Computed values

Within LAK, TaMoN<sub>2</sub> [#164] (remark: doubtful: it includes the strain energy of another functional's geometry) is found to have a ΔH<sub>f</sub> of -0.65 eV per atom.

Within r2SCAN+D3(BJ), Ba<sub>4</sub>PTe<sub>2</sub>Br [#139] (remark: doubtful: it includes the strain energy of another functional's geometry) is found to have a ΔH<sub>f</sub> of -1.99 eV per atom.

TlNaBi<sub>2</sub>Ti<sub>4</sub>O<sub>12</sub> [#38] was studied in r2SCAN meta-GGA, where its ΔH<sub>f</sub> equals -2.56 eV per atom.

BaZnCu<sub>2</sub>P<sub>2</sub> [#164] was studied in rSCAN (remark: doubtful: it includes the strain energy of another functional's geometry), where its ΔH<sub>f</sub> equals -0.49 eV per atom.

Within rev-vdW-DF2, C<sub>3</sub>H<sub>12</sub>GaN [#160] (2 GPa) is found to have a volume per atom of 8.1 Å3/atom. Experiment gives C3H12GaN (R3m) at ambient pressure a volume of 9.78 Å³/atom (150 K, diffraction).

K<sub>2</sub>Li<sub>2</sub>RhO<sub>4</sub> [#12] was studied in HSE06 hybrid DFT, where its largest single-site spin moment (m<sub>max</sub>) equals 0.619 Bohr magnetons.

Within r2SCAN meta-GGA, Co<sub>6</sub>Al<sub>2</sub>BC [#166] is found to have a N(E) within ~0.4 eV of E<sub>F</sub> of 0.492 states/eV per atom, a spin polarization near the Fermi level of -1.15 % and a largest single-site spin moment (m<sub>max</sub>) of 0.960 Bohr magnetons.

AuCd<sub>2</sub>InSe<sub>4</sub> [#8] was studied in PBEsol+D3(BJ), where its volume per atom equals 26.4 Å3/atom.